Computed values

formula  symmetry  case  method  mean atomic volume [Å³ per atom]  experiment
Al4As3Sb  Cm  +0.5% biaxial strain in the (010) plane  GGA-PBE  25.3  -
Bi2Se3  Pnma  -  CHGNet 0.3.0+D3(BJ) (machine-learned potential)  26.2  volume = 28.11 Å³/atom (diffraction)
h-ScN  -  -  GGA-PBEsol  13.2  ScN (Fm-3m): volume = 10.94 Å³/atom (diffraction)
MgSiAs2  R-3m  +3% biaxial strain in the (0001) plane  MACE-MPA-0 (machine-learned potential)  19.5  -